{"formula": "2H-tungsten disulfide", "sg": "P63/mmc, no. 194", "xc": "GW (G0W0 from PBE)", "calculated band-gap energy [eV]": 1.40, "experiment": "band gap 1.4 eV (2H, bulk, indirect)"}
{"formula": "2H-CuInO2", "sg": "P63/mmc", "xc": "PBE+D3", "calculated band-gap energy [eV]": 0.26}
{"formula": "β-silicon nitride", "sg": "P63/m, no. 176", "case": "-0.5% biaxial strain parallel to (10-10)", "xc": "PBE0@PBE", "calculated band-gap energy [eV]": 6.55, "experiment": "unstrained Si3N4 (amorphous): band gap 5.0 eV (approximate value)"}
{"formula": "CuGaO4Si", "sg": "Cc, no. 9", "case": "+0.5% biaxial strain parallel to (001)", "xc": "hybrid DFT (HSE06)", "calculated band-gap energy [eV]": 1.83}
{"formula": "AlN6Sc5", "sg": "C2/m, no. 12", "case": "(001) plane strained biaxially by +2%, remaining dimensions unchanged", "xc": "DFT-PBE", "calculated band-gap energy [eV]": 0.17}
{"formula": "24R-silicon carbide", "sg": "R3m, no. 160", "case": "+4.5% shear, axes [1-100] and [0001]", "xc": "GFN1-xTB (tight binding)", "calculated band-gap energy [eV]": 1.92, "experiment": "unstrained SiC (24-layer polytype, R3m): band gap 2.73 eV (optical)"}
{"formula": "LaTe3Y", "sg": "P3m1, no. 156", "xc": "HSE06@PBE", "calculated band-gap energy [eV]": 1.31}
{"formula": "ordered ZnS0.5Se0.5", "sg": "P3m1, no. 156", "case": "(0001) plane strained biaxially by +2.25%, remaining dimensions unchanged", "xc": "HSE06@PBE", "calculated band-gap energy [eV]": 2.42}